First-principles data

crystal  symmetry  case  method  calculated band gap [eV]  expt.
InB3N4  P-43m  +2% biaxial strain in the (111) plane, other dimensions held  HSE06  4.52  -
Sc2SSe2  Immm  -1.5% biaxial strain in the (001) plane  HSE06  1.08  -
InHCl  I4/mmm  at 2 GPa  GW (G0W0@r²SCAN)  4.15  -
SrWS4  I41/a  -  PBE0+SOC  2.74  -
gallium tantalate  Pnc2  -  SCAN  3.91  GaTaO4 (P2/c): band gap = 4.61 eV (powder, diffuse reflectance)
Na2InAlSeS3  P1  -  evGW0@PBEsol  4.01  -
In3P2As  P-3m1  -1% uniaxial strain along [0001]  r²SCAN+D3(BJ)  0.00  -
PdAu2Sn4  R-3m  +3% uniaxial strain along [0001]  HISS+SOC  0.00  -
Nb4ZnGeC2  P-6m2  on the lattice of Nb4AlGeC2  HSE06  0.00  -
TiAl2  P6_3/mmc  -  r²SCAN  0.00  -
Ba2AlO3Br  P4/nmm  -  PBEsol  3.15  -
ZnCd4SSe4  Imm2  +4.5% shear strain between [100] and [010]  GW (G0W0@r²SCAN)  1.59  -
cubic double perovskite strontium aluminum tantalate  -  at 2 GPa  LMBJ  5.09  -
YSc4InN6  P3m1  -  DD-r²SCANH  1.44  -
IrBiSe  P2_13  -  HSE06  1.24  -
IrPdGe4  P4/mmm  -  r²SCAN  0.00  -
BaSrNF  R3m  -  HSEsol  2.70  -
MgZnPbSnS4  P2/m  +1.2% uniaxial strain along [010]  SCAN0  1.24  -
GaAl2B2N5  R3m  -2.25% biaxial strain in the (0001) plane  r²SCANh  3.49  -
Cd2GeSe4  I-42m  +2.4% biaxial strain in the (001) plane  HSE06  2.24  -
Cd2MnI6  P-31m  -  DSH  3.88  -
Bi3Sb2S  P-3m1  -  HSEsol  0.00  -
sodium gallate  I-42d  -  PBEsol  2.75  -
ordered Sn0.25Ge0.75S  Pm  -2.4% biaxial strain in the (001) plane  r²SCAN  0.69  Sn0.25Ge0.75S (Pnma): band gap = 1.4 eV (nanostructure, diffuse reflectance)
Ag4Al  I4/m  -  HISS  0.00  -
Ca2LaNbO6  C2/m  -  HSE06  4.48  -
chalcopyrite silver gallium selenide  I-42d  at 6 GPa  WC  0.39  AgGaSe2 (chalcopyrite, I-42d) at ambient pressure: band gap = 1.8 eV (298 K)
In4Al3As2P5  R3m  -  r²SCAN  1.14  -
ordered AlAs0.75Sb0.25  P3m1  -  B1WC  1.41  -
silver aluminate  P6_3/mmc  -  HSE06  2.88  AgAlO2 (Pna21): optical gap = 2.95 eV (at an unstated temperature, on a powder)
Ag2PbTiS2Se2  C2  -  WC  0.00  -
LiHgSeI  R3m  -  HSE06  0.92  -